DFT results

Task: estimate the HSE06 hybrid DFT result for Ag2 Br2 Cl1 Na1 [Cmc2_1, orthorhombic].
Answer: calculated direct gap Eg^dir 3.28 eV and calculated electronic band gap Eg with SOC included 3.24 eV

Q: What does HSE06 hybrid DFT give for Ba1 F11 Sn2 [Cmmm, orthorhombic]?
A: The calculated direct gap Eg^dir is 4.41 eV and the calculated electronic band gap Eg with SOC included is 4.41 eV.

Task: estimate the HSE06 hybrid DFT result for Ni1 O1 [Fm-3m, cubic].
Answer: calculated direct gap Eg^dir 4.99 eV
Experimentally, Ni1 O1 (R-3m) has a band gap of 4.0 eV (powder, O K-edge x-ray emission and absorption).

Task: estimate the HSE06 hybrid DFT result for Na2Tl2B10O17 [C2/c].
Answer: calculated direct gap Eg^dir 5.76 eV, calculated electronic band gap Eg with SOC included 5.40 eV and calculated spin-orbit-corrected direct band-gap energy 5.50 eV

Task: estimate the HSE06 hybrid DFT result for As2 Cu2 Mn1 O8 [P-1, triclinic].
Answer: calculated direct gap Eg^dir 2.76 eV

Q: What does HSE06 hybrid DFT give for NaAmO2(CO3) [P63/mmc]?
A: The calculated direct gap Eg^dir is 2.45 eV.

Task: estimate the r2SCAN+rVV10 result for P1 S1 Se3 Y1 [P-1, triclinic].
Answer: calculated direct gap Eg^dir 1.63 eV

Q: What does GW (G0W0@r2SCAN) give for CH4N3Rb [Pnma, orthorhombic]?
A: The calculated direct gap Eg^dir is 6.62 eV, the quasiparticle renormalization factor Z at the VBM is 0.79, the Z(CBM) is 0.85, the calculated electronic band gap Eg with SOC included is 6.62 eV and the calculated spin-orbit-corrected direct band-gap energy is 6.62 eV.

Q: What does HSE06 hybrid DFT give for Ac1 Li1 N4 Zr2 [Cmcm, orthorhombic]?
A: The calculated direct gap Eg^dir is 1.14 eV, the calculated electronic band gap Eg with SOC included is 0.87 eV and the calculated spin-orbit-corrected direct band-gap energy is 1.14 eV.

Q: What does HSE06 hybrid DFT give for Er1 Rb3 Sc2 Se6 [C2/m, monoclinic] (remark: 4f levels left out)?
A: The calculated direct gap Eg^dir is 3.07 eV.

Task: estimate the HSE06 hybrid DFT result for Al1 Bi2 Cs2 Na1 [Ibam, orthorhombic].
Answer: calculated direct gap Eg^dir 1.25 eV, calculated electronic band gap Eg with SOC included 0.59 eV and calculated spin-orbit-corrected direct band-gap energy 0.68 eV

Q: What does HSE06 hybrid DFT give for Al1 Cd2 Na1 Se4 [I-42m, tetragonal]?
A: The calculated direct gap Eg^dir is 2.36 eV and the calculated electronic band gap Eg with SOC included is 2.29 eV.

Q: What does HSE06 hybrid DFT give for NaAlNb(PO4)3 [R3c]?
A: The calculated direct gap Eg^dir is 4.32 eV and the calculated electronic band gap Eg with SOC included is 4.30 eV.

Task: estimate the HSE06 hybrid DFT result for BaAuF6 [P-1].
Answer: calculated direct gap Eg^dir 2.65 eV and calculated electronic band gap Eg with SOC included 2.53 eV

Task: estimate the r2SCAN+U result for Mo2O2(PO4)(P2O7) [P-1].
Answer: calculated direct gap Eg^dir 0.86 eV

Q: What does r2SCAN+rVV10 give for Br6 Cs1 In2 Rb3 [C2/m, monoclinic]?
A: The calculated direct gap Eg^dir is 3.34 eV.